First-principles data

With HSE06 hybrid DFT, we obtain for a neutral vacancy on the tin sublattice in Y2Cu2GeSn in P3m1 (periodic cell with 24 atoms) a density of states N(E) averaged over approximately E_F ± 0.4 eV of 0.289 states/eV per atom.
With HSE12, we obtain for CoSn2 in I4/mcm a density of states N(E) averaged over approximately E_F ± 0.4 eV of 0.275 states/eV per atom.
With BEEF-vdW, we obtain for Au2AgIn2 in Pmmn a density of states N(E) averaged over approximately E_F ± 0.4 eV of 0.341 states/eV per atom.
With r2SCAN+SOC, we obtain for a magnesium substitutional on tantalum in Ta2Si in I4/mcm (sublattice concentration 1/16) a density of states N(E) averaged over approximately E_F ± 0.4 eV of 0.481 states/eV per atom.
Calculations on NiSi in Pmmn with r2SCAN meta-GGA yield a density of states N(E) averaged over approximately E_F ± 0.4 eV of 0.258 states/eV per atom.
With GGA-PBEsol, we obtain for a neutral Zn interstitial in ZnCr2Te4 in Fd-3m (28-atom cell) a density of states N(E) averaged over approximately E_F ± 0.4 eV of 0.336 states/eV per atom, a spin polarisation of the electronic states near the Fermi level of 43.20 %, a total spin moment m_s of the cell of 25.03 Bohr magnetons and a largest atomic spin magnetic moment of 3.146 Bohr magnetons.
With DFT-LDA, we obtain for MgMnAu14 in P4/mmm a density of states N(E) averaged over approximately E_F ± 0.4 eV of 0.353 states/eV per atom, a spin polarisation of the electronic states near the Fermi level of -18.20 % and a largest atomic spin magnetic moment of 4.101 Bohr magnetons.
With SOGGA, we obtain for neutral antisite iridium on the tantalum sublattice in ordered Ta0.5Nb2.5Ir in P-4m2 (periodic cell with 32 atoms) a density of states N(E) averaged over approximately E_F ± 0.4 eV of 0.780 states/eV per atom.
Calculations on tetragonal SrCuO2 with HSE06 hybrid DFT yield a density of states N(E) averaged over approximately E_F ± 0.4 eV of 0.144 states/eV per atom.
Calculations on Ru5Co3 in P3m1 with OFR2 yield a density of states N(E) averaged over approximately E_F ± 0.4 eV of 1.027 states/eV per atom, a spin polarisation of the electronic states near the Fermi level of -6.67 % and a largest atomic spin magnetic moment of 1.473 Bohr magnetons.
Calculations on neutral antisite manganese on the silver sublattice in MnAgAl2 in P4/mmm (periodic cell with 32 atoms) with HSE06 hybrid DFT yield a density of states N(E) averaged over approximately E_F ± 0.4 eV of 0.265 states/eV per atom, a spin polarisation of the electronic states near the Fermi level of -12.71 %, a total spin moment m_s of the cell of 30.34 Bohr magnetons and a largest atomic spin magnetic moment of 4.201 Bohr magnetons.
Calculations on a neutral niobium interstitial in AlNbCN in P3m1 (periodic cell with 36 atoms) with r2SCAN+SOC yield a density of states N(E) averaged over approximately E_F ± 0.4 eV of 0.241 states/eV per atom.
Measurements on MgV2O4 (tetragonally distorted spinel, I-4m2) find an ordered moment of 0.47 μB (for V, neutron diffraction). Calculations on MgV2O4 in P3m1 with GGA-PBEsol yield a density of states N(E) averaged over approximately E_F ± 0.4 eV of 0.578 states/eV per atom, a spin polarisation of the electronic states near the Fermi level of 72.86 % and a largest atomic spin magnetic moment of 1.627 Bohr magnetons.
Calculations on BeCu2GeSe4 in I-42m with v2-sregTM yield a density of states N(E) averaged over approximately E_F ± 0.4 eV of 0.133 states/eV per atom.
Calculations on a neutral vacancy on the tungsten sublattice in WZn6 in Fm-3m (periodic cell with 28 atoms) with r2SCAN meta-GGA yield a density of states N(E) averaged over approximately E_F ± 0.4 eV of 0.279 states/eV per atom.
Calculations on a neutral vacancy on the hafnium sublattice (14-fold site) in Hf5Fe2Au in I4/mcm (periodic cell with 32 atoms) with rev-vdW-DF2 yield a density of states N(E) averaged over approximately E_F ± 0.4 eV of 0.884 states/eV per atom.
With HSEsol, we obtain for the neutral boron interstitial in NbMo7 in R-3m (periodic cell with 32 atoms) a density of states N(E) averaged over approximately E_F ± 0.4 eV of 0.434 states/eV per atom.
With DFT-LDA, we obtain for an antimony substitutional on tantalum in TaSi2 in P3_112 (sublattice concentration 1/9) a density of states N(E) averaged over approximately E_F ± 0.4 eV of 0.313 states/eV per atom.
With r2SCAN+D3(BJ)-ATM, we obtain for a phosphorus substitutional on carbon (next to 3 Mo and 3 Ti) in Ti2MoC2Si in P-6m2 (sublattice concentration 1/16) a density of states N(E) averaged over approximately E_F ± 0.4 eV of 0.368 states/eV per atom.
With r2SCAN+SOC, we obtain for a neutral W-on-Mo antisite in WTiMo2Te8 in P-6m2 (48-atom cell) a density of states N(E) averaged over approximately E_F ± 0.4 eV of 0.237 states/eV per atom.
With TASK, we obtain for a cobalt substitutional on aluminum in Nb4AlC3 in P6_3/mmc (25% Co doping) a density of states N(E) averaged over approximately E_F ± 0.4 eV of 0.353 states/eV per atom, a spin polarisation of the electronic states near the Fermi level of -5.64 %, a total spin moment m_s of the cell of 1.448 Bohr magnetons and a largest atomic spin magnetic moment of 1.735 Bohr magnetons.
With DFT-LDA, we obtain for Y2FeAl4Ga2 in I4/mmm a density of states N(E) averaged over approximately E_F ± 0.4 eV of 0.528 states/eV per atom, a spin polarisation of the electronic states near the Fermi level of -21.21 %, a largest atomic spin magnetic moment of 0.716 Bohr magnetons, a magnetocrystalline anisotropy energy (positive for an easy axis) of 0.002 meV/atom, a K_u of 0.017 MJ/m³ and an orbital part of the moment on the most strongly magnetic element of 0.049 Bohr magnetons.
With GGA-PBEsol, we obtain for MgY2Zn3Cd in Cm a density of states N(E) averaged over approximately E_F ± 0.4 eV of 0.608 states/eV per atom, a VRH shear modulus G of 33.43 GPa, a VRH Young's modulus of 86.17 GPa, an ω_max(Γ) of the simulation cell of 285.1 cm-1, a mixing enthalpy with respect to C2/m MgY2Zn4 and C2/m MgY2Cd4 of 22.70 meV/atom and a Poisson's ratio from the Hill-averaged bulk and shear moduli of 0.289.
Calculations on HfCo4Ge6 in I-42m with GGA-PBEsol yield a density of states N(E) averaged over approximately E_F ± 0.4 eV of 0.525 states/eV per atom.